1. HfSe2 in I4_1/amd: PBE (remark: without LO-TO splitting) highest zone-center phonon 199 cm-1
2. WN2 in P-6m2: r2SCAN (remark: without LO-TO splitting) highest zone-center phonon 1083 cm-1
3. HfTe2 in P-3m1: PBE+D3(BJ) (remark: without LO-TO splitting) highest zone-center phonon 184 cm-1
4. CuPt-ordered InGaAs2 in R3m: PET-OMat-S (machine-learned potential) (remark: without LO-TO splitting) highest zone-center phonon 232 cm-1
5. trigonal Te in P3121, +2.4% uniaxial strain along [1-100], other dimensions held: LDA (remark: without LO-TO splitting) highest zone-center phonon 126 cm-1 [experiment: unstrained Te (P3221): highest zone-centre phonon = 141 cm⁻¹ (Raman at room temperature)]
6. cubic PrO2, at 4 GPa: PBEsol (remark: without LO-TO splitting) highest zone-center phonon 449 cm-1
7. LuAlP2 in P3m1, on the lattice of ScAlP2: PET-OMAD-S (machine-learned potential) (remark: without LO-TO splitting) highest zone-center phonon 428 cm-1
8. beta-Zr2N2S, +1.5% uniaxial strain along [1-100]: LDA (remark: without LO-TO splitting) highest zone-center phonon 645 cm-1